Calculated properties

Q: What does r2SCAN meta-GGA give for a (11-1) slab of HfSi2O6 (space group C2/c)?
A: The surface energy γ is 1.07 J m-2.

Task: estimate the a search for hops corrected in HSE06 (with a learned potential, which alone relaxed some or all structures) result for MgLi2Cl4 (space group Cmmm).
Answer: activation energy for magnesium migration by the vacancy mechanism along the most favourable path, calculated with HSE06 1.02 eV

Task: estimate the r2SCAN meta-GGA result for Zr2SiAsS2 (space group P-4m2).
Answer: mass per unit volume 5.49 g/cm³, decomposition energy (negative if stable) 68 meV/atom, atomisation energy per atom 5.46 eV per atom and D(E_F) 0.31 per eV per atom

Task: estimate the r2SCAN meta-GGA result for Ta2LaNaO7 (space group P4_122).
Answer: net magnetic moment μ 0.00 μB/atom

Task: estimate the r2SCAN+rVV10, against HSE06's band edges result for an arsenic-on-sulfur antisite in diarsenic trisulfide (space group Fd-3m).
Answer: donor CTL below the CB minimum 1.56 eV, acceptor level above the VBM 2.12 eV, ionisation energy of the defect's deepest level with respect to the closer band edge 1.41 eV, peak emission energy E_em of the defect 1.66 eV and classical carrier capture barrier ΔE_b 1.49 eV

Task: estimate the r2SCAN meta-GGA result for Ti4Au3N2 (space group P63/mmc).
Answer: mass per unit volume 10.78 g/cm³, decomposition energy (negative if stable) 61 meV/atom, atomisation energy per atom 5.39 eV per atom and D(E_F) 0.74 per eV per atom

Q: What does HSE06 hybrid DFT give for Ti3O3N2 (space group Amm2)?
A: The net magnetic moment μ is 0.00 μB/atom.

Task: estimate the r2SCAN meta-GGA result for WC-type tantalum monocarbide (space group P-6m2).
Answer: maximum local magnetic moment 0.26 Bohr magnetons, saturation magnetisation μ_0M_s 0.33 T and absolute DOS spin polarization at E_F 10 %

Task: estimate the HSE06 hybrid DFT result for lanthanum tungsten nitride (space group C2/c).
Answer: computed E_gap 3.49 eV
When LaWN3 (R3c) is measured, the band gap is 1.2 eV (powder).

Q: What does r2SCAN meta-GGA give for Hf3KN4 (space group P6_3mc) (no spin)?
A: The computed E_gap is 0.00 eV.

Q: What does r2SCAN+rVV10 give for MnGeO4 (space group Cmmm)?
A: The net magnetic moment μ is 0.00 μB/atom.

Task: estimate the r2SCAN meta-GGA result for a (0001) slab of AlBiTeO6 (space group P312) (another cut) (remark: may be polar).
Answer: surface energy γ 2.36 J m-2

Q: What does r2SCAN+rVV10 give for HoPSe4 (space group P-1)?
A: The B_0 is 22 GPa.

Q: What does r2SCAN meta-GGA give for Ta2Mg5Li4O12 (space group C2)?
A: The mass per unit volume is 5.22 g/cm³ and the decomposition energy (negative if stable) is 21 meV/atom.

Q: What does r2SCAN meta-GGA give for HgCu3Se4 (space group P-43m)?
A: The volume per atom is 22.1 Å³/atom.

Q: What does r2SCAN meta-GGA give for a (100) slab of Cu5La6Sb8 (space group P222_1)?
A: The surface energy γ is 0.87 J m-2.

Q: What does r2SCAN meta-GGA give for GaV2Ti2C3 (space group P6_3/mmc)?
A: The volume per atom is 11.0 Å³/atom.

Task: estimate the r2SCAN meta-GGA result for Rh2LiO4 (space group Fd-3m).
Answer: volume per atom 10.9 Å³/atom

Q: What does r2SCAN meta-GGA give for Al2Si2O7 (space group Aea2)?
A: The G is 32 GPa and the Young's modulus E is 82 GPa.

Q: What does r2SCAN meta-GGA give for MgLaSiPS6 (space group R3)?
A: The formation energy is -1.20 eV per atom.

Q: What does r2SCAN meta-GGA give for W7OsC8 (space group P-6m2)?
A: The mass per unit volume is 15.81 g/cm³, the decomposition energy (negative if stable) is 69 meV/atom, the atomisation energy per atom is 7.89 eV per atom and the D(E_F) is 0.16 per eV per atom.

Task: estimate the r2SCAN+rVV10 result for Mn8Mg4Ba5K2As12 (space group I4/mmm).
Answer: elongation of the Wulff shape 1, flatness of the Wulff construction 4.45, surface area fraction of the dominant form on the equilibrium crystal shape 68 %, mean specific surface energy of the Wulff polyhedron 0.45 J m-2, 5 nm particle formation energy -0.847 eV per atom and equilibrium crystal shape (ECS) sphericity Ψ 0.65

Q: What does r2SCANh give for chalcopyrite MgSiAs2 (space group I-42d)?
A: The volume per atom is 23.2 Å³/atom.

Task: estimate the r2SCAN+rVV10 result for TlIn2Ga2O10As (space group P-1).
Answer: B_0 98 GPa